DFT results

When K₂MgZrO₄ (F-43m) is calculated with PBE+U, the theoretical Eg (direct) is 1.996 eV.

We ran PET-OMat-S (machine-learned potential) on ReMoO₆ (P4/mmm) ((001) plane strained biaxially by +1.6%) and found that its total energy per atom referenced to zero strain is 12.59 meV atom⁻¹ and its average in-plane stress (σxx + σyy)/2 (tensile > 0) is 8.921 GPa.

When wurtzite aluminum nitride (P6₃mc) ((0001) plane strained biaxially by +1%) is calculated with PBE (remark: without LO-TO splitting), the highest-frequency Γ mode without LO–TO splitting is 699 cm-1. In the lab, AlN (F-43m) shows a highest zone-centre phonon of 646 cm⁻¹ (film, infrared spectroscopic ellipsometry).

When Zn₄Ga₂O₇ (P6₃/mmc) (uniaxially strained by -0.75% along [11-20]) is calculated with MACE-MPA-0 (machine-learned potential), the total energy per atom referenced to zero strain is 0.229 meV atom⁻¹ and the stress along the uniaxial loading direction (positive for tension) is -0.852 GPa.

We ran MACE-MPA-0 (machine-learned potential) on NiIr (R-3m) and found that its average volume per atom is 12.9 Å3/atom.

We ran PBE on ordered In₀.₆Al₀.₄N (R3m) and found that its theoretical density is 5.634 g/cc, its avg. NN distance rNN is 2.006 angstrom, its length of lattice vector a is 3.378 angstrom, its cell length c is 41.91 angstrom and its mean distance d_avg of the 4 nearest atoms from the Al site is 1.987 angstrom.

We ran PBEsol on ordered Hg₀.₅Zn₀.₅Se₀.₅Te₀.₅ (P3m1) ((11-20) plane strained biaxially by +1.5%) and found that its total energy per atom referenced to zero strain is 3.092 meV atom⁻¹ and its average in-plane stress (σxx + σyy)/2 (tensile > 0) is 1.227 GPa.

When ordered Hf₀.₅Ti₀.₅VO₄ (Pm) is calculated with PET-OMat-S (machine-learned potential), the average volume per atom is 17.7 Å3/atom.

When ThIr₂ (Fd-3m) is calculated with LDA, the E_form is -0.82 eV/atom. As measured, it has a formation enthalpy of -234 kJ/mol (give or take 0.035, by high-temperature direct synthesis calorimetry).

We ran CHGNet 0.3.0 (machine-learned potential) on InAl₂P₃ (Cmc2₁) and found that its average volume per atom is 22.2 Å3/atom.

When CsNbWO₆ (Imma) ((100)-plane biaxial strain: +4.5%, cell clamped out of plane) is calculated with LDA, the CBM effective mass is 0.86 m₀.

When InGaN2 (R3m) is calculated with MACE-MPA-0 (machine-learned potential), the average volume per atom is 13.8 Å3/atom.

When Li2F (P-3m1) (on the lattice of Ag2F) is calculated with PET-OMat-S (machine-learned potential), the lowest zone-center optical phonon frequency (negative if imaginary) is 83.02 cm-1.

We ran HSE06@PBE on LaNbSe₄ (I4₁/a) ((001)-plane biaxial strain: -3%, cell clamped out of plane) and found that its theoretical VBM–CBM gap is 1.69 eV.

We ran PBEsol on ordered Na₀.₅Li₂.₅P (P3m1) ((0001) plane strained biaxially by -1%) (remark: without LO-TO splitting) and found that its highest-frequency Γ mode without LO–TO splitting is 473 cm-1.

We ran rSCAN on calcite-type vanadium borate (moments aligned ferromagnetically) and found that its maximum atom-resolved spin moment is 1.862 Bohr magnetons.

We ran HSE06@PBE on In₃GaAl₂N₆ (Cm) (uniaxially strained by -1% along [100]) and found that its theoretical VBM–CBM gap is 1.82 eV.

When 4H-silicon carbide ((0001)-plane biaxial strain: +1.5%, cell clamped out of plane) is calculated with PBE, the CBM effective mass is 0.35 m₀. Measurements on unstrained SiC (4H, P63mc) find an electron mass of 0.36 m_e (300 K).

We ran PBE on Mg3Zn2O5 (C2/m) (+1.6% biaxial strain in the (001) plane) and found that its CBM effective mass is 0.27 m₀.

We ran PET-OMAD-S (machine-learned potential) on WCrO₆ (P4mm) and found that its average volume per atom is 13.2 Å3/atom.

We ran MACE-MPA-0 (machine-learned potential) on strontium hafnium sulfide (Pm-3m) and found that its bulk modulus K is 74 GPa.

We ran MACE-MPA-0+D3(BJ) (machine-learned potential) on ordered W₀.₇₅Mo₀.₂₅Se₁.₂₅Te₀.₇₅ (Pm) (+5.4% [010]/[001] shear strain) and found that its total energy per atom referenced to zero strain is 3.052 meV atom⁻¹ and its shearing stress (τ) is 0.732 GPa.

We ran PBE on TiNi2AuZn2 (P4mm) (-2.4% biaxial strain in the (100) plane, other dimensions held) and found that its avg. NN distance rNN is 2.528 angstrom, its minimum first-shell distance around Ti is 2.540 angstrom and its largest Ti–ligand distance in the first coordination shell is 2.956 angstrom.

When Si₆C₅Ge (Cm) (+4.5% [100]/[010] shear strain) is calculated with PBE, the DOS near EF (about ±0.4 eV) is 0.086 states/eV per atom, the total energy per atom referenced to zero strain is 7.362 meV atom⁻¹ and the shearing stress (τ) is 4.328 GPa.